DFT results

- Cr3Co (space group Pm-3n): rSCAN DOS near EF (about ±0.2 eV) 0.888 states/eV per atom, spin polarization P close to the Fermi level 3.14 %, maximum spin magnetic moment on a single atom 1.391 μ_B
- C10H12N2 (space group P2_1/c), at a pressure of 0.5 GPa: PET-OMat-S+D3(BJ) (machine-learned potential) (remark: doubtful: it relaxed to a cell whose proportions differ from the given one's by over 8%) mean atomic volume 9 A^3/atom; vs experiment: C10H12N2 (P21/c) at ambient pressure: volume = 9.28 Å³/atom (298 K, diffraction)
- Y3Sc3Ta2O14 (space group C2): DFT (PBEsol) mean atomic volume 12 A^3/atom
- chalcopyrite copper aluminium disulphide, sheared by +2.25% between the [100] and [001] axes: PET-MAD-S 1.6+D3(BJ) (machine-learned potential) strain energy per atom 1.165 meV atom⁻¹, τ 0.987 GPa
- CoNi3Ge2Si2 (space group Pm): r2SCAN meta-GGA density ρ 7.263 g/cm^3, average nearest-neighbor distance 2.287 Å, unit-cell parameter a 5.196 Å, length of lattice vector b 3.328 Å, unit-cell edge length c 5.771 Å, conventional unit cell angle β 90.17 deg
- In4Al2N5P (space group P3m1): rev-vdW-DF2 calculated Eg 0.0 eV
- C2H3P (space group Cmc21): r2SCAN+D3(BJ) mean atomic volume 13 A^3/atom
- Na3Sr3Sb2Bi (space group P-62m): PET-OMat-S (machine-learned potential) compression modulus 27 GPa